Computed values

| Crystal | Space group | Case | Functional | Remark | Result | experiment |
|---|---|---|---|---|---|---|
| α-MnNaO2 | #12 | - | PET-OMat-S (machine-learned potential) | not the ground state | compression modulus 88 GPa | - |
| ReWS4 | - | freestanding sheet | DFT-PBEsol | - | work function Φ 4.35 eV | - |
| 1T-SnSe2 | #164 | -2.25% uniaxial deformation along [0001] | r²SCAN+rVV10 | without LO-TO splitting | ω_max(Γ) 249 cm-1 | - |
| Nb2O5 | #25 | - | DFT-PBE | - | enthalpy of formation -2.54 eV atom⁻¹ | Nb2O5 (phase not stated): formation enthalpy = -462.96 kcal/mol (298 K) |
| KScRu2O6 | Amm2 | - | DFT-PBE | - | enthalpy of formation -1.54 eV atom⁻¹ | - |
| ZnCdMg2S4 | #121 | (001) plane strained biaxially by +2.4% | DFT-PBE | - | average volume per atom 23.3 Å³/atom | - |
| ordered NbAs0.5P0.5 | #8 | - | DFT-PBEsol | - | DOS within ~0.4 eV of E_F 0.279 states/eV per atom | - |
| ZnSnSe2 | - | freestanding sheet | DFT-r2SCAN | - | mean NN distance 2.526 Å; height difference Δz between the highest and lowest atoms 3.283 Å; unit-cell edge length a 3.938 Å; lattice constant b 10.40 Å; ⟨d⟩ from the Zn site to its 3 NNs 2.489 Å | - |
| NbW2TiC4 | #25 | - | DFT-PBE | - | average volume per atom 10.9 Å³/atom | - |
| cubic spinel Mn3O4 | Fd-3m | - | DFT-PBEsol | - | DOS within ~0.4 eV of E_F 0.670 states/eV per atom; electron spin polarization in an energy window around E_F 61.42 %; largest atomic spin magnetic moment 3.972 μ_B | Mn3O4 (hausmannite, I41/amd): ordered moment = 3.78 μB (for Mn, 29 K, tetrahedral A site) |
| CrSi2 | #181 | (0001) plane strained biaxially by -0.75% | GW (G₀W₀@PBE) | - | calculated band gap 0.48 eV | unstrained CrSi2 (P6222): band gap = 0.3 eV (approximate) |
| AgFe | #166 | (10-10) plane strained biaxially by -0.8% | EAM (force field) | - | average volume per atom 14.8 Å³/atom | - |
| PdCoFe2 | #65 | (010) plane strained biaxially by +1% | DFT-PBEsol | - | net spin moment 1.86 Bohr magnetons per atom | - |
| TiZrPb2O6 | #25 | +2% uniaxial deformation along [001] | DFT-PBE | - | d_max from Pb to its first coordination shell 2.547 Å; mean ε_trans -0.480 % | - |
| TaW3Mo2 | Cm | -3% uniaxial strain along [010], other dimensions held | DFT-r2SCAN | - | DOS within ~0.2 eV of E_F 0.376 states/eV per atom; elastic strain energy 22.81 meV atom⁻¹; applied uniaxial stress (σ > 0 for tension) -15.07 GPa | - |
| Be2TaVB2 | P-6m2 | - | MS2 | - | DOS within ~0.2 eV of E_F 0.119 states/eV per atom | - |
| PbSi3C2Ge2 | #6 | +1% uniaxial deformation along [001] | DFT-PBE | - | DOS within ~0.4 eV of E_F 0.202 states/eV per atom | - |
| ordered In0.5Ga0.5S | - | freestanding sheet, biaxial in-plane strain ε = -1% | DFT-PBE | - | mean NN distance 2.453 Å; height difference Δz between the highest and lowest atoms 4.984 Å; d_min(S–first shell) 2.401 Å; d_max from S to its first coordination shell 2.505 Å | - |
| AlInO3 | #155 | - | HSE06@PBE | - | calculated band gap 4.16 eV | - |
| Cd2Cu3Co3N2 | #115 | (001) plane strained biaxially by +1.6% | DFT-r2SCAN | doubtful | elastic strain energy 5.211 meV atom⁻¹; mean in-plane stress σ_∥ (positive = tensile) 4.388 GPa | - |
| EuIrGe3 | I4mm | - | DFT-PBEsol | - | mass density 9.695 g/cm^3; mean NN distance 2.565 Å; unit-cell edge length a 4.388 Å; length of lattice vector c 10.00 Å; ⟨d⟩ from the Eu site to its 17 NNs 3.340 Å | a = 4.43, c = 10.041 Å (tetragonal BaNiSn3-type, powder XRD) |
| Ge5C3 | Pmm2 | - | PET-MAD-S 1.6 (machine-learned potential) | without LO-TO splitting | ω_max(Γ) 677 cm-1 | - |
| Ag5Au4Sb3 | #156 | - | PET-OMat-S (machine-learned potential) | - | c11 101.6 GPa; c12 78.81 GPa; c13 64.39 GPa; c33 78.01 GPa; c44 1.81 GPa | - |
| Al10MoTi5 | #99 | - | PET-OMat-S (machine-learned potential) | - | average volume per atom 15.8 Å³/atom | - |